Task: estimate the LDA result for YSc2Ge4 (Immm, No. 71).
Answer: computed band gap 0.00 eV

Task: estimate the v2-sregTM result for CsEuTe2 (P63/mmc, No. 194) (+2.4% strain along [0001], no Poisson relaxation).
Answer: computed band gap 0.00 eV

Task: estimate the GAM result for Zn2Cd2S2SeTe (Fmm2).
Answer: computed band gap 0.79 eV

Task: estimate the WC result for La4Ti3O12 (R-3, No. 148).
Answer: computed band gap 3.05 eV
As measured, it has a band gap of 3.95 eV (powder, diffuse reflectance onset).

Task: estimate the GGA-PBEsol result for WPt5 (P-62m).
Answer: computed band gap 0.00 eV

Task: estimate the HSE result for SrAsH (R3m, No. 160).
Answer: computed band gap 1.34 eV

Q: What does rev-vdW-DF2 give for SnSi4C5 (Cm, No. 8)?
A: The computed band gap is 1.09 eV.

Q: What does vdW-DF-C09 give for Cs3FeO4 (I4/mmm, No. 139)?
A: The computed band gap is 0.20 eV.

Q: What does r²SCAN give for MnNi3Ga2 (P-3m1) (spins parallel)?
A: The computed band gap is 0.00 eV.

Task: estimate the MS0 result for Y2Sc3Ga2N7 (I4mm, No. 107).
Answer: computed band gap 0.34 eV

Task: estimate the TM result for Ti3HfC4 (Cmmm) (-2% biaxial strain in the (001) plane).
Answer: computed band gap 0.00 eV

Task: estimate the r²SCAN result for LiLa2TaO6 (P21/c, No. 14) (sheared by +2.4% between the [100] and [010] axes).
Answer: computed band gap 4.47 eV

Task: estimate the vdW-DF-C09 result for CdGeN2 (I-42d, No. 122).
Answer: computed band gap 0.70 eV

Q: What does HSE give for Al3As2Sb (P31m, No. 157)?
A: The computed band gap is 1.55 eV.

Task: estimate the HSE result for SnPt3S8 (C2/m, No. 12).
Answer: computed band gap 1.68 eV

Q: What does r2SCAN+D3(BJ) give for C9H5N (P-1, No. 2)?
A: The computed band gap is 3.08 eV.